DFT results

formula  space group  theory  volume [Å³/atom]  measured
Co3Ir4  P63/m  r²SCAN  13.0  -
Cu16Ga7SnB8PS31  P1  r2SCANh  16.4  -
tetragonal Hf₂FeIr₅B₂  P4/mbm  r²SCAN  13.5  -
orthorhombic ScB₃C₃  Pmm2  r²SCAN  9.7  -
CsSi13P3  Pmmn  r2SCAN+rVV10  21.8  -
K3BiO  C2/m  r2SCAN+rVV10  34.7  -
Ba2Mg2Sb2Te  R-3m  r2SCAN+rVV10  35.2  -
tetragonal Cs₂ThRu₄Si₂P₂  I4/mmm  r2SCAN+rVV10  26.1  -
tetragonal Ti₂ReBe  P4/mmm  r²SCAN  14.1  -
trigonal ScTiN  P3̄m1  r²SCAN  14.1  -
hexagonal Ni₂InSb  P6̄m2  r²SCAN  17.1  -
tetragonal Fe₄B  P4̄2₁c  r²SCAN  10.7  -
orthorhombic K₅SbH₃I  Pmc2₁  r2SCAN+rVV10  29.7  -
monoclinic PtIn  C2/m  r²SCAN  19.4  -
tetragonal Ta₆Ni₁₆Ge₃Si₄  I4/mmm  r²SCAN  12.2  -
A15 Mo3Sn  Pm-3n  GGA-PBEsol  16.2  -
tetragonal Sr₄Hf₃O₁₀  I4/mmm  r²SCAN  14.5  -
cubic RbAgGeF₆  F4̄3m  HSE06  17.6  -
orthorhombic Cd₃Sb₂O₆  Pbam  r²SCAN  19.3  -
tetragonal MgCd₂ZnTe₄  I4̄2m  r2SCAN+rVV10  32.6  -
triclinic Mn₂CrSbO₆  P1̄  r2SCAN+U  11.4  Mn2CrSbO6 (P21/c): volume = 10.63 Å³/atom (300 K, diffraction)
Ta4AlSiB4  P2/c  r²SCAN  11.7  -
LaYO3  C2/m  GGA-PBEsol  14.5  -
trigonal Zr₄Au₂C₃  P3̄m1  r²SCAN  15.6  -
rhombohedral NaNbTeO₆  R3  r²SCAN  12.3  -
Ta₂GaC MAX phase  P6₃/mmc  r²SCAN  14.2  -
triclinic Ba₁₅BiCu₈W₈O₄₈  P1  r2SCAN+U  13.6  -
triclinic MoSi₇Se₈S₇Cl  P1  r2SCAN+rVV10  25.1  -
trigonal Hf₂In₂N  P3̄m1  r²SCAN  18.2  -
Ag6NbP5N12  Pc  r2SCANh  11.6  -
tetragonal LiAlGeO₄  P4₁22  r2SCANh  9.2  LiAlGeO4 (R-3): volume = 11.98 Å³/atom (diffraction)
rhombohedral ZrNb₃C₄  R3̄m  r²SCAN  11.7  -